Formula, Space group, System, Method, Remark, Result, experimental value
post-perovskite magnesium metagermanate, -, -, LAK, -, calculated minimum direct energy gap 3.658 eV, "MgGeO3 (Pbca): optical gap 5.68 eV (polycrystal, 295 K, diffuse reflectance)"
Mn2CrSi, I4/mmm, -, PBEsol, doubtful, bulk modulus B0 217 GPa, -
stannite-type silver zinc tin sulfide, -, -, HSE06, -, calculated Eg 1.44 eV, -
La₂Mn₂Al₂C, C2/m, ferromagnetic configuration, PBEsol, -, enthalpy of formation -0.17 eV/atom, -
tetragonal SrSnO3, I4/mcm, -2.4% uniaxial strain along [110], MACE-MPA-0 (machine-learned potential), -, "E(ε) − E(0) 5.182 meV/atom; σ (uniaxial, tension positive) -5.137 GPa", -
Bi₂SO₅, P1, -, vdW-DF-cx, -, enthalpy of formation -1.44 eV/atom, -
delta′-dititanium nitride, -, "ε_[001] = +2.4%, uniaxial", OFR2, -, "electronic DOS in a window of about ±0.2 eV centered on the Fermi energy 0.408 states/eV per atom; E(ε) − E(0) 5.676 meV/atom; σ (uniaxial, tension positive) 6.459 GPa", -
Te₂Se, P6₃mc, "ε_[0001] = +3%, uniaxial", MACE-MPA-0+D3(BJ) (machine-learned potential), doubtful: it relaxed to a cell whose proportions differ from the given one's by over 8%, "E(ε) − E(0) 1.403 meV/atom; σ (uniaxial, tension positive) 0.530 GPa", -
AgCd2AlTe4, I-42m, -, HSE06, -, bulk modulus B0 42 GPa, -
Bi₃AsS₃Te₃, Pm, -, r2SCAN+rVV10, -, average volume per atom 29.2 A^3/atom, -
IrRh2Pt12, I4/m, at 5 GPa, r2SCAN, -, reflectivity R(λ = 589 nm) 78.08 %; real part of the complex refractive index at 589 nm 2.132; imaginary refractive index (589 nm) 5.394; real part of the complex refractive index at 193 nm 1.048; imaginary refractive index (193 nm) 1.415, -
ZrCu₂Sn, P6₃/mmc, (0001) in-plane biaxial strain of -3.6%, HSE06, -, calculated Eg 0.00 eV, -
Ta₂WMoCo₈, P3m1, -, r2SCAN+rVV10, -, enthalpy of formation -0.04 eV/atom, -
Rh4AuCd3, P4/mmm, -, BEEF-vdW, -, calculated Eg 0.00 eV, -
Hf₅Fe, C2/m, "ε_[001] = +1.5%, uniaxial", PBEsol, -, "electronic DOS in a window of about ±0.2 eV centered on the Fermi energy 1.068 states/eV per atom; E(ε) − E(0) 1.341 meV/atom; σ (uniaxial, tension positive) 1.555 GPa", -
Na2SrMnP2O8, P-3m1, -, HLE16, -, magnetization M 0.36 μ_B/atom, -